First-principles data

CuCo3WTa (R3m, #160) was studied in r²SCAN, where its cell volume per atom equals 12.8 Å3/atom.
NiPdTi2Si4 (Pm, #6) (uniaxial [010] strain of -3.6%) was studied in HSE06, where its cell volume per atom equals 13.6 Å3/atom.
Within rev-vdW-DF2, SnS (stannous sulfide) (P21/m, #11) ((001) biaxial strain, ε = +1%) is found to have a cell volume per atom of 24.6 Å3/atom. Measurements on unstrained SnS (Pnma) find a volume of 24.54 Å³/atom (diffraction).
W3Ba6O14 (P3, #143) was studied in PBEsol (remark: doubtful: it relaxed to a cell whose proportions differ from the given one's by over 8%), where its cell volume per atom equals 18.1 Å3/atom.
IrSiP (Pmn21) (+1.5% biaxial strain in the (010) plane) was studied in PET-OMat-S (machine-learned potential), where its cell volume per atom equals 15.7 Å3/atom.
Within PBEsol, MnHf2 (I4/mmm, #139) is found to have a cell volume per atom of 17.2 Å3/atom.
Al5Cu6Ta (Cmmm, #65) ((001) biaxial strain, ε = +2.4%) was studied in r²SCAN+SOC, where its cell volume per atom equals 13.5 Å3/atom.
Within PBEsol, La5SbBi4 (I4/m, #87) is found to have a cell volume per atom of 34.8 Å3/atom.
ordered In0.5Ga1.5O3 (Cm, #8) was studied in TPSS, where its cell volume per atom equals 11.9 Å3/atom.
Zr7C3N4 (R-3m, #166) (uniaxial [11-20] strain of -1.5%) was studied in PET-MAD-S 1.6 (machine-learned potential), where its cell volume per atom equals 12.5 Å3/atom.
CsTaCl6 (R-3) was studied in PET-MAD-S 1.6 (machine-learned potential), where its cell volume per atom equals 32.4 Å3/atom.
Within SCAN+rVV10, ordered Mg0.5Hg0.5Se (C2/c, #15) is found to have a cell volume per atom of 25.4 Å3/atom.
ZrCu3LiTe4 (P-43m, #215) was studied in AM05, where its cell volume per atom equals 25.5 Å3/atom.
Within PBEsol, HfSi (hafnium monosilicide) (Fm-3m, #225) is found to have a cell volume per atom of 18.7 Å3/atom. Experimentally, HfSi (Pnma) has a volume of 16.97 Å³/atom (diffraction).
L10 FePt ((001) biaxial strain, ε = +1.6%) was studied in r²SCAN+rVV10 (remark: not the ground state), where its cell volume per atom equals 14.0 Å3/atom. In experiments on unstrained FePt (P4/mmm), the volume is 13.80 Å³/atom (diffraction).
Within PET-OMat-S (machine-learned potential), Mo5Ta2 (R-3m, #166) is found to have a cell volume per atom of 16.4 Å3/atom.
Within PET-OMat-S (machine-learned potential), Cu4P6N12O (I-43m, #217) is found to have a cell volume per atom of 11.3 Å3/atom.
Ca3GeO5 (P-43m) (-1% biaxial strain in the (001) plane) was studied in rigid-ion Morse (force field), where its cell volume per atom equals 14.8 Å3/atom.
Within PBEsol, Sr2Ta2O7 (Cmc21) (-0.75% uniaxial strain along [010]) is found to have a cell volume per atom of 13.9 Å3/atom. As measured, unstrained Sr2Ta2O7 (Cmc21) has a volume of 13.84 Å³/atom (diffraction).
Within r²SCAN, Pt5O8 (F-43m, #216) is found to have a cell volume per atom of 13.4 Å3/atom.
CF4 (Cmc21) (at 2 GPa) was studied in PBEsol+D3, where its cell volume per atom equals 10.6 Å3/atom. Experiment gives CF4 (C2/c) at ambient pressure a volume of 13.28 Å³/atom (diffraction).
CoCu8 (I4/mmm, #139) was studied in r²SCAN, where its cell volume per atom equals 11.5 Å3/atom.
Within PET-OMat-S (machine-learned potential), BiPb4SbBr2 (P2/m, #10) is found to have a cell volume per atom of 35.3 Å3/atom.
C6H6IP (P21/m) was studied in PET-OMat-S+D3(BJ) (machine-learned potential), where its cell volume per atom equals 12.9 Å3/atom.